Calculated properties

Task: estimate the MACE-MPA-0 (machine-learned potential) result for Ba$_{2}$PbHfO$_{6}$ (space group Fm$\bar{3}$m) (at the lattice parameters of Ba$_{2}$PbTiO$_{6}$) (remark: without LO-TO splitting).
Answer: maximum zone-center phonon frequency (no LO-TO splitting) 789 cm⁻¹

Q: What does PBE+D4 give for a sheet of Bi2Te2S (+1% biaxial strain in its plane)?
A: The electron affinity (EA) is 4.6 eV.

Task: estimate the DFT-PBE result for CsKTeCl$_{6}$ (space group F$\bar{4}$3m) ([110] axis strained uniaxially by -2%).
Answer: volumetric mass density 2.915 g/cc, avg. NN distance r$_{NN}$ 2.805 Å, minimum distance from Cl to its nearest neighbors 2.559 Å, longest Cl–neighbour distance in the first coordination sphere 2.565 Å and ⟨ε$_{⊥}$⟩ 0.551 %

Q: What does DFT-PBE give for LaWSb3 (space group Pbcm)?
A: The ΔH$_{f}$ is -0.4 eV per atom.

Task: estimate the HSE06@PBE result for InAl2P2As (space group Imm2).
Answer: computed electronic band gap 1.9 eV

Task: estimate the DFT-PBEsol result for Ga2AlInAs3Sb (space group Pmm2) (-4.5% biaxial strain in the (010) plane, other dimensions held).
Answer: computed electronic band gap 0.0 eV

Task: estimate the DFT-PBEsol result for La$_{2}$RuAlO$_{6}$ (space group I4/m) (-0.75% (001) biaxial strain).
Answer: cell length a 5.372 Å, length of lattice vector c 7.855 Å, volumetric mass density 7.352 g/cc, avg. NN distance r$_{NN}$ 2.010 Å, minimum distance from Ru to its nearest neighbors 2.014 Å and longest Ru–neighbour distance in the first coordination sphere 2.025 Å

Task: estimate the DFT-r2SCAN result for NbSi$_{3}$C$_{2}$Ge$_{2}$ (space group Amm2).
Answer: electronic density of states near the Fermi level (within about 0.2 eV) 0.302 states/eV per atom

Q: What does DFT-HSE06 give for ordered Mg$_{0.2}$Zn$_{0.8}$O (space group R$\bar{3}$m) (-1.5% (0001) biaxial strain)?
A: The computed direct gap E$_{g}$,dir is 3.246 eV.
In experiments on Mg0.2Zn0.8O (alloy, Fm-3m), the smallest direct gap is 4.73 eV (film, abstract says band gap).

Q: What does DFT-PBEsol give for YCo$_{5}$ (space group P6/mmm) (+1.5% (0001) biaxial strain)?
A: The cell length a is 4.911 Å, the length of lattice vector c is 3.849 Å, the volumetric mass density is 7.924 g/cc, the avg. NN distance r$_{NN}$ is 2.464 Å, the minimum distance from Y to its nearest neighbors is 2.835 Å and the longest Y–neighbour distance in the first coordination sphere is 3.120 Å.
When unstrained YCo5 (P6/mmm) is measured, a = 4.94, c = 3.98 Å and the density is 7.6 g/cm³ (X-ray density).

Task: estimate the GW (G0W0@PBE) result for Co3InSnS2 (space group R-3m) (+3% biaxial strain in the (11-20) plane).
Answer: computed electronic band gap 0.5 eV

Q: What does PBE+D3(BJ) give for 3R-tungsten diselenide (under 1 GPa)?
A: The volume is 19 Å^3/atom.
Measurements on WSe2 (P63/mmc) at ambient pressure find a volume of 20.26 Å³/atom (diffraction).

Task: estimate the DFT-PBE result for Ta$_{3}$NbAs$_{3}$P (space group C2) (+1.6% (001) biaxial strain).
Answer: computed electronic band gap 0.0 eV

Task: estimate the DFT-PBE result for NaSrIn$_{3}$P$_{4}$ (space group P$\bar{4}$3m).
Answer: volume 28 Å^3/atom

Task: estimate the GLLB-SC result for AlN (space group P63/mmc).
Answer: directional harmonic mean hole mass ⟨1/m$_{h}$*⟩⁻¹ 2.377 mₑ

Q: What does vdW-DF-C09 give for SrSnHf$_{2}$O$_{6}$ (space group P4/mmm)?
A: The volume is 14 Å^3/atom.

Task: estimate the PBE+D3(BJ) result for TiSnS$_{4}$ (space group P3m1) ([11$\bar{2}$0] axis strained uniaxially by -2.25%).
Answer: ⟨ε$_{⊥}$⟩ 0.481 %

Q: What does DFT-PBE give for ZrTaCu$_{2}$ (space group Pmma)?
A: The volumetric mass density is 10.13 g/cc, the avg. NN distance r$_{NN}$ is 2.600 Å, the cell length a is 4.036 Å, the lattice constant b is 3.072 Å, the length of lattice vector c is 10.56 Å and the average of the 13 shortest interatomic distances from the Ta site is 2.927 Å.

Task: estimate the DFT-r2SCAN result for CaAu$_{2}$O$_{4}$ (space group I4$_{1}$/a) (at the lattice parameters of SrAu$_{2}$O$_{4}$) (remark: doubtful).
Answer: directional harmonic mean hole mass ⟨1/m$_{h}$*⟩⁻¹ 2.259 mₑ

Task: estimate the GFN1-xTB (tight binding) result for SnGe$_{3}$Si$_{8}$ (space group P3m1) (-1.2% (0001) biaxial strain).
Answer: volume 23 Å^3/atom

Task: estimate the rev-vdW-DF2 result for ReMoS$_{3}$Se (space group P3m1).
Answer: volume 19 Å^3/atom

Q: What does GW (G0W0@PBE) give for ordered K$_{0.5}$Na$_{0.5}$Cl (space group P$\bar{3}$m1) (+1.5% equibiaxial strain in (0001), other strain components zero)?
A: The computed direct gap E$_{g}$,dir is 7.751 eV.

Task: estimate the DFT (LDA) result for h-boron nitride.
Answer: volume 9 Å^3/atom
Experimentally, it has a volume of 9.04 Å³/atom (diffraction).

Task: estimate the PBE+D3(BJ) result for AuSbPBr (space group P3m1) (at the lattice parameters of AuSbPCl).
Answer: computed electronic band gap 0.0 eV